Calculated properties

intermetallic HfCuGa in Pnma, no. 62 was studied in SevenNet-0 (machine-learned potential) (remark: without LO-TO splitting), where its maximum zone-center phonon frequency (no LO-TO splitting) equals 225 cm-1.

intermetallic WPt6Ti5 in Cmmm, no. 65 was studied in PBEsol (remark: without LO-TO splitting), where its maximum zone-center phonon frequency (no LO-TO splitting) equals 294 cm-1.

Pt3PdGe4 (platinum palladium germanide) in Pm, no. 6 was studied in PET-OMat-S (machine-learned potential) (remark: without LO-TO splitting), where its maximum zone-center phonon frequency (no LO-TO splitting) equals 237 cm-1.

Within PET-OMat-S (machine-learned potential), Ga2Al4N5As in P3m1 (remark: without LO-TO splitting) is found to have a maximum zone-center phonon frequency (no LO-TO splitting) of 774 cm-1.

Within PET-OMat-S (machine-learned potential), PbMg2Se3 (lead magnesium selenide) in P2_1/m, no. 11 (remark: without LO-TO splitting) is found to have a maximum zone-center phonon frequency (no LO-TO splitting) of 271 cm-1.

Within CHGNet 0.3.0+D3(BJ) (machine-learned potential), MgP2O6 (magnesium metaphosphate) in C2/m, no. 12 (remark: without LO-TO splitting) is found to have a maximum zone-center phonon frequency (no LO-TO splitting) of 1230 cm-1.

Within MACE-MPA-0 (machine-learned potential), VAg in P21/m (remark: doubtful; without LO-TO splitting) is found to have a maximum zone-center phonon frequency (no LO-TO splitting) of 157 cm-1.

Within PBEsol, intermetallic HfMnCoPt in Pmmm, no. 47 (remark: without LO-TO splitting) is found to have a maximum zone-center phonon frequency (no LO-TO splitting) of 257 cm-1.

Within PBEsol, Na2Cu2CaBi2 in R-3m (remark: without LO-TO splitting) is found to have a maximum zone-center phonon frequency (no LO-TO splitting) of 191 cm-1.

Within PET-OMat-S (machine-learned potential), intermetallic YVNi4 in F-43m, no. 216 (remark: not the ground state; without LO-TO splitting) is found to have a maximum zone-center phonon frequency (no LO-TO splitting) of 319 cm-1.

Within PET-OMat-S (machine-learned potential), Pb4SnSe3Te2 in R3m, no. 160 (remark: without LO-TO splitting) is found to have a maximum zone-center phonon frequency (no LO-TO splitting) of 144 cm-1.

Ni3AuInBi in P-6m2 was studied in PBEsol (remark: without LO-TO splitting), where its maximum zone-center phonon frequency (no LO-TO splitting) equals 192 cm-1.

Within PET-MAD-S 1.6 (machine-learned potential), Ca2AlNS2 in Cmc2_1, no. 36 (remark: without LO-TO splitting) is found to have a maximum zone-center phonon frequency (no LO-TO splitting) of 846 cm-1.

Within r2SCAN+D3(BJ), CBrN in I4mm, no. 107 (at 4 GPa) (remark: without LO-TO splitting) is found to have a maximum zone-center phonon frequency (no LO-TO splitting) of 2253 cm-1. Measurements on CBrN (Pmmn) at ambient pressure find a highest zone-centre phonon of 2190 cm⁻¹ (polycrystal, 78 K, Raman).

Within SevenNet-0 (machine-learned potential), intermetallic Fe3CoMn2 in C2/m, no. 12 (remark: without LO-TO splitting) is found to have a maximum zone-center phonon frequency (no LO-TO splitting) of 259 cm-1.

Within PBEsol, RuGe2 in P4/mmm (remark: without LO-TO splitting) is found to have a maximum zone-center phonon frequency (no LO-TO splitting) of 313 cm-1.